DFT results

1. Hg₃PbSSe₃ [P3m1, trigonal], under biaxial strain of -1.5% in the (0001) plane: HSE calculated lowest direct bandgap 0.720 eV, E(ε) − E(0) 3.095 meV/atom, mean in-plane stress (negative in compression) -1.218 GPa
2. C₄Ge₃ [C2/m, monoclinic]: GGA-PBEsol directionally averaged hole effective mass (harmonic mean) 0.305 m_e
3. Ni₂TiZn [P4/mmm, tetragonal]: rVV10 enthalpy of formation -0.35 eV/atom
4. Ag₃GeLa₃Si₂ [P-62m, hexagonal]: r²SCAN Hill-averaged shear modulus GH 37.30 GPa, VRH Young's modulus 95.72 GPa, elastic stiffness constant C11 105.9 GPa, elastic stiffness constant C12 45.71 GPa, elastic stiffness constant C13 58.52 GPa, elastic stiffness constant C33 134.2 GPa
5. Ge₃Pu [Pm-3m, cubic]: DFT-LDA (remark: not the ground state) net spin moment 0.00 μB per atom
6. Al₃Cu₂Ni [P4/mmm, tetragonal]: r²SCAN D_calc 5.924 g/cm^3, avg. NN distance rNN 2.513 Å, unit-cell parameter a 2.921 Å, c lattice constant 8.765 Å, ⟨d⟩ from the Ni site to its 10 NNs 2.565 Å
7. FeLa₂O₄ [I4/mmm, tetragonal]: rMS-RPBEl calculated energy band gap 0.00 eV
8. SZn [P3m1, trigonal]: HSE calculated energy band gap 3.28 eV [expt.: SZn (phase not stated): band gap 3.68 eV (300 K, direct)]
9. AgGaS2 [I-42d], on the lattice of AgGaSe2: GGA-PBEsol conduction-band effective mass 0.09 m_e
10. Al₄GeS₁₀Zr [Amm2, orthorhombic], under biaxial strain of +0.5% in the (100) plane: PET-OMAD-S (machine-learned potential) atomic volume 20.6 Å3/atom
11. Ge5Si8C [R3m]: SevenNet-0 (machine-learned potential) Hill-averaged shear modulus GH 33.03 GPa, VRH Young's modulus 86.55 GPa, elastic stiffness constant C11 109.7 GPa, elastic stiffness constant C12 49.87 GPa, elastic stiffness constant C13 56.91 GPa, elastic stiffness constant C33 145.0 GPa
12. AlNi₅Se₂ [I4/mmm, tetragonal]: r2SCAN+rVV10 atomic volume 14.3 Å3/atom
13. Al₄CoPtRh₂ [R-3m, rhombohedral], under biaxial strain of +2% in the (0001) plane: DFT-LDA net spin moment 0.10 μB per atom
14. Pt₄Sb₄Zr₃ [I-42m, tetragonal]: GGA-PBEsol (remark: without LO-TO splitting) highest optical phonon frequency at Γ 233 cm⁻¹
15. MoN₁₂WZr₆ [Cm, monoclinic], +0.5% uniaxial deformation along [010]: r²SCAN atomic volume 12.5 Å3/atom
16. cubic perovskite F₃MnTl, uniaxial ε_[001] = +2%, ε⊥ = 0: B3PW91 calculated energy band gap 4.51 eV
17. L21 MnPd₂Sn: OFR2 DOS within ~0.2 eV of EF 0.419 states/eV per atom, avg. Fermi velocity vF 7.229 10⁵ m/s, spin polarisation in the vicinity of the Fermi level -12.61 %, largest atomic spin magnetic moment 3.987 Bohr magnetons [expt.: ordered moment 4.2 μB (for Mn)]
18. Ga2ScB3N6 [P-62m]: rev-vdW-DF2 (remark: doubtful: it relaxed to a cell whose proportions differ from the given one's by over 8%) calculated energy band gap 0.76 eV
19. Mo₂Re₂TaTi [Imm2, orthorhombic], at p = 10 GPa: r²SCAN DOS within ~0.2 eV of EF 0.998 states/eV per atom
20. Mn₂Se₄Sn [I-42m, tetragonal], in the Mn₂GeSe₄ lattice: PBEsol+DMFT largest long-lived d-shell local moment in the paramagnetic state 4.682 Bohr magnetons, max. d-shell μ_inst 4.716 Bohr magnetons
21. CsIBr6 [C2/m]: HSE (remark: doubtful: it relaxed to a cell whose proportions differ from the given one's by over 8%) atomic volume 44.7 Å3/atom
22. GaMn₃ [P6₃/mmc, hexagonal]: GGA-PBEsol DOS within ~0.2 eV of EF 1.504 states/eV per atom, spin polarisation in the vicinity of the Fermi level 62.68 %, largest atomic spin magnetic moment 1.039 Bohr magnetons, magnetocrystalline anisotropy energy (positive for an easy axis) -0.158 meV/atom, magnetocrystalline anisotropy energy per unit volume (positive values favor an easy axis) -2.229 MJ/m³, orbital moment m_orb of the most strongly magnetic element 0.001 Bohr magnetons [expt.: GaMn3 (D0_22, I4/mmm): magnetic anisotropy constant 1 MJ/m³ (298 K); GaMn3 (I4/mmm): ordered moment 2 μB (powder, for Mn, neutron diffraction)]
23. monoclinic AgO: GGA-PBEsol (remark: doubtful: two programs disagree under PBEsol) enthalpy of formation -0.14 eV/atom [expt.: formation enthalpy -24.3 kJ/mol for Ag2O2, or -0.063 eV/atom (single crystal, 298 K)]
24. Al₄As₂GaInP₄ [Cm, monoclinic], +4.5% uniaxial deformation along [001]: HLE17 calculated energy band gap 1.77 eV
25. AlCo₄Mn₂Si [R-3m, rhombohedral]: HSE calculated energy band gap 0.00 eV
26. HgAsP [C2]: HSE calculated energy band gap 0.00 eV
27. Na2BaSrB2O6 [Cm], -2% biaxial strain in the (100) plane: r²SCAN atomic volume 12.5 Å3/atom
28. ordered Zr₀.₅Ti₀.₅Ir₃ [Fm-3m, cubic], -1.6% uniaxial deformation along [001]: r²SCAN atomic volume 14.9 Å3/atom
29. GeNbZn₂ [P4/mmm, tetragonal]: GGA-PBEsol D_calc 8.200 g/cm^3, avg. NN distance rNN 2.698 Å, unit-cell parameter a 3.816 Å, c lattice constant 4.120 Å, ⟨d⟩ from the Ge site to its 12 NNs 2.771 Å
30. Cd₄SnTe₅ [I4/mmm, tetragonal]: AM05 (remark: doubtful: it includes the strain energy of another functional's geometry) enthalpy of formation -0.25 eV/atom
31. Fe₁₅Pt [Pm-3m, cubic], +0.5% uniaxial deformation along [001]: GGA-PBEsol DOS within ~0.4 eV of EF 0.902 states/eV per atom, spin polarisation in the vicinity of the Fermi level 16.30 %, largest atomic spin magnetic moment 2.365 Bohr magnetons, E(ε) − E(0) 0.115 meV/atom, uniaxial stress σ (positive in tension) 0.856 GPa
32. CoMg₄ [Ibam, orthorhombic]: PBEsol+DMFT largest long-lived d-shell local moment in the paramagnetic state 0.584 Bohr magnetons, max. d-shell μ_inst 1.365 Bohr magnetons, quasiparticle mass renormalisation 1.987